Compound & Symmetry & System & Method & Total magnetic moment per atom [Bohr magnetons per atom] & expt. \\
\hline
CoNiAgCu & Pmm2 & -0.5% uniaxial strain along [001] & HSE06 & 0.69 & - \\
Mn₆ZnGe & No. 187 & - & r2SCAN & 2.77 & - \\
NaCrS2 & P-3m1 & on the lattice of NaRhS2 & LC-ωPBE & 0.75 & - \\
Co3Ga & Fm-3m & - & PBEsol & 1.04 & - \\
Pu4SeS3 & Pm-3m & +2.4% biaxial strain in the (001) plane & r2SCAN & 2.88 & - \\
MnPt₃ & No. 123 & biaxially strained by +2.4% in the (001) plane & PBEsol & 0.00 & unstrained MnPt3 (Pm-3m): saturation moment per atom 1.01 μB \\
LiNi₅ & No. 189 & - & LAK & 0.58 & - \\
Co2PdSiO4 & Fmm2 & - & r2SCAN+rVV10 & 0.75 & - \\
UGeS & No. 129 & - & PBEsol & 0.61 & - \\
BiCrI6 & C2 & - & r2SCAN+rVV10 & 0.38 & - \\
Eu₃SnZnTe₅ & No. 160 & external pressure of 2 GPa & HSE06 & 2.10 & - \\
Pb₂MnNSb & No. 123 & same cell size and shape as Pb₂CaNSb & PBEsol+SOC & 0.98 & - \\